* orthorhombic aluminium phosphate (#65): PBEsol E_form -2.5 eV per atom [observed: AlPO4 (berlinite, P3121): formation enthalpy -1733.4 kJ/mol (298.15 K)]
* rhombohedral BaSrLaRuO6 (#146), +3% uniaxial strain along [11-20], other dimensions held: PBEsol+DMFT (remark: not the ground state) largest screened d-shell local moment in the paramagnetic phase 2.411 μ_B, maximum equal-time d-shell moment 2.720 μ_B
* monoclinic ScSbSe3 (#11): r2SCAN electron effective mass m* 0.68 m₀
* Mg3InAlS6 (R3m): GW (G₀W₀@HSE06) computed minimum direct band gap 2.039 eV
* monoclinic AlNH2 (#8): HSE06+D3(BJ) V/N 9 Å^3/atom
* orthorhombic AgSbS3 (#63): PBEsol bulk modulus 62 GPa
* rhombohedral ordered Sn0.4Si0.1Ge0.5 (#160): HSE06 V/N 27 Å^3/atom
* rhombohedral LaScO2 (#166), at 12 GPa: PBEsol V/N 17 Å^3/atom
* trigonal Cd3HgZn2Te6 (#156), at 1.5 GPa: Stillinger-Weber (force field) lowest zone-center optical phonon frequency (negative if imaginary) 23.66 cm-1
* Mg3Cu2In (P4/mmm): HSE06 (remark: doubtful: it includes the strain energy of another functional's geometry) E_form -0.1 eV per atom
* TaNb3Mo4 (Pmmm), +1.6% uniaxial strain along [010]: HISS computed band gap Eg 0.0 eV
* cubic MgScAu2 (#225): PBEsol (remark: doubtful: two programs disagree under PBEsol) λep 0.434
* InAl5As6 (R3): r2SCAN unit-cell parameter a 7.018 angstrom, lattice constant c 20.00 angstrom, ρ_calc 4.084 g cm⁻³, mean nearest-neighbour distance 2.468 angstrom
* cubic BaCa2Mg (#225): vdW-DF3-opt2 E_form 0.0 eV per atom
* LiHF2 (R-3m): DD-RSH-CAM computed band gap Eg 15.5 eV
* face-centered cubic lead: HSE12s computed band gap Eg 0.0 eV [observed: band gap 0 eV (a metal, no gap)]
* hexagonal La2PdCuGe2 (#187): PBEsol (remark: without LO-TO splitting) maximum zone-center phonon frequency (no LO-TO splitting) 233 cm-1
* monoclinic CdTlGaSe2Te2 (#5): PBEsol (remark: without LO-TO splitting) maximum zone-center phonon frequency (no LO-TO splitting) 238 cm-1
* hexagonal Hf2GaN (#194), +0.5% uniaxial strain along [1-100]: HISS DOS within ~0.2 eV of EF 0.255 states/eV per atom, strain energy per atom 0.346 meV atom⁻¹, uniaxial stress (tension positive) 1.412 GPa
* MoAu3Zn2 (P4/mmm): r2SCAN c-axis resistivity–mean free path product 18.81 10⁻¹⁶ Ω m²
* LaIrGa3 (I4mm): PBEsol bulk modulus 100 GPa
* tetragonal KAuO (#139): HSE06 ρ_calc 6.266 g cm⁻³, mean nearest-neighbour distance 2.264 angstrom, unit-cell parameter a 9.820 angstrom, lattice constant c 5.541 angstrom, average distance from the Au site to its 2 nearest neighbors 2.026 angstrom
* rhombohedral KRhSe2 (#160): HSE06 computed minimum direct band gap 1.987 eV
* tetragonal Sr2AlO3H (#107): MN12-L electron effective mass m* 1.75 m₀
* rhombohedral SrCaSeTe (#160): MS2 hole effective mass mh* harmonically averaged over directions 0.434 m₀
* tetragonal ZnHfSb (#129): HSE06 V/N 21 Å^3/atom
* tetragonal CdHgZn2S4 (#111): SG4 E_form -0.5 eV per atom
* tetragonal Al4NAs2P (#82): PBEsol electron effective mass m* 0.21 m₀
* orthorhombic NbInGa (#63): HSE06 DOS within ~0.2 eV of EF 0.276 states/eV per atom
* tetragonal Pt2Ni2GeSi (#99): HSE06 V/N 13 Å^3/atom
* monoclinic Ta2W (#12): PBEsol average distance from the Ta site to its 14 nearest neighbors 2.993 angstrom
* orthorhombic HfIr (#51): r²SCAN+SOC DOS within ~0.2 eV of EF 0.530 states/eV per atom, average vF 5.566 10⁵ m/s